Computed values

At the HSEsol level, CsNaHgCl4 (I-4) shows an E$_{form}$ of -1.5 eV/atom.

When Te (amorphous) is measured, the formation enthalpy is 2.7 kcal/mol (298 K, amorphous precipitate). According to PBE, Te (No. 139) has an E$_{form}$ of 0.1 eV/atom.

In experiments on Zr2Al3 (Fdd2), the formation enthalpy is -270 kJ/mol (Knudsen effusion). At the r2SCAN level, Zr$_{2}$Al$_{3}$ (No. 43) shows an E$_{form}$ of -0.6 eV/atom.

At the r2SCAN level, KRa2IO6 (C2/m) shows an E$_{form}$ of -1.9 eV/atom.

At the r2SCAN level, Ce6CoSi3 (Immm) shows an E$_{form}$ of -0.5 eV/atom.

At the r2SCAN level, K$_{2}$Te$_{2}$O$_{7}$ (No. 74) shows an E$_{form}$ of -1.4 eV/atom.

At the r2SCAN+rVV10 level, Na$_{4}$SnO$_{4}$ (No. 82) shows an E$_{form}$ of -1.6 eV/atom.

At the PBE level, U3BC3 (P4/nmm) shows an E$_{form}$ of -0.3 eV/atom.

According to r2SCAN, BeCoO$_{2}$ (No. 122) has an E$_{form}$ of -2.0 eV/atom.

At the r2SCAN level, Li2BaSi2 (I4/mmm) shows an E$_{form}$ of -0.3 eV/atom.

According to r2SCAN+rVV10, MgCd3Se4 (I-42m) has an E$_{form}$ of -0.9 eV/atom.

At the PBE level, BaCa$_{3}$Se$_{4}$ (No. 164) shows an E$_{form}$ of -2.0 eV/atom.

According to rev-vdW-DF2, Li$_{2}$ZrN$_{2}$ (No. 164) has an E$_{form}$ of -1.3 eV/atom.

According to r2SCAN, LaNi$_{3}$Cu$_{2}$Ge$_{3}$ (No. 63) has an E$_{form}$ of -0.4 eV/atom.

At the r2SCAN level, TiGe$_{2}$O$_{6}$ (No. 58) shows an E$_{form}$ of -2.3 eV/atom.

At the r2SCAN level, CsRu$_{2}$As$_{2}$ (No. 139) shows an E$_{form}$ of -0.5 eV/atom.

As measured, Ca3Bi2 (P-3m1) has a formation enthalpy of -448 kJ/mol (La2O3 type (D5_2), 298 K). According to r2SCANh, Ca$_{3}$Bi$_{2}$ (No. 164) has an E$_{form}$ of -1.1 eV/atom.

According to r2SCAN, Mn$_{2}$Ni$_{3}$Pt$_{3}$ (No. 166) has an E$_{form}$ of -0.4 eV/atom.

According to r2SCAN, Rb4CoO2F3 (Cmmm) has an E$_{form}$ of -2.2 eV/atom.

At the r2SCAN+rVV10 level, CsKSr$_{2}$Cl$_{6}$ (No. 26) shows an E$_{form}$ of -2.7 eV/atom.

According to r2SCAN+U, Mn$_{2}$V$_{4}$O$_{13}$ (No. 12) has an E$_{form}$ of -2.2 eV/atom.

At the HSEsol level, BaCaMgTe$_{3}$ (No. 63) shows an E$_{form}$ of -1.6 eV/atom.

According to r2SCAN, HT-TiPtGe (Pnma) has an E$_{form}$ of -0.8 eV/atom.

At the PBE level, Mg$_{3}$Pd (No. 63) shows an E$_{form}$ of -0.4 eV/atom.